* zinc(II) selenide (space group P4/nmm), +1.5% biaxial strain in the (001) plane: PBE+D3(BJ) lattice constant a 4.133 Å, lattice constant c 5.066 Å, density 5.538 g/cm³, mean distance to the nearest neighbour 2.526 Å, shortest distance from Zn to its first shell of neighbours 2.526 Å, longest distance from Zn to its first shell of neighbours 2.526 Å [observed: unstrained ZnSe (sphalerite, F-43m): density 5.264 g/cm³]
* Mn2BaB2O7 (space group P1): PBE+U lattice constant a 5.045 Å, lattice constant b 5.107 Å, lattice constant c 8.894 Å
* Fe2In2CSe (space group P4mm), +0.8% biaxial strain in the (001) plane: DFT-PBEsol lattice constant a 3.599 Å, lattice constant c 8.075 Å, density 6.862 g/cm³, mean distance to the nearest neighbour 2.333 Å, shortest distance from In to its first shell of neighbours 2.809 Å, longest distance from In to its first shell of neighbours 3.700 Å
* θ-aluminium oxide, -0.8% biaxial strain in the (001) plane: DFT-PBEsol lattice constant a 11.73 Å, lattice constant b 2.899 Å, lattice constant c 5.665 Å, density 3.622 g/cm³, mean distance to the nearest neighbour 1.789 Å, shortest distance from O to its first shell of neighbours 1.758 Å [observed: Al2O3 (C2/m): a = 11.795, b = 2.91, c = 5.621 Å (powder, diffraction structure refinement, on the paper's own axes); unstrained Al2O3 (θ, C2/m): density 3600 kg/m³ (approximate value)]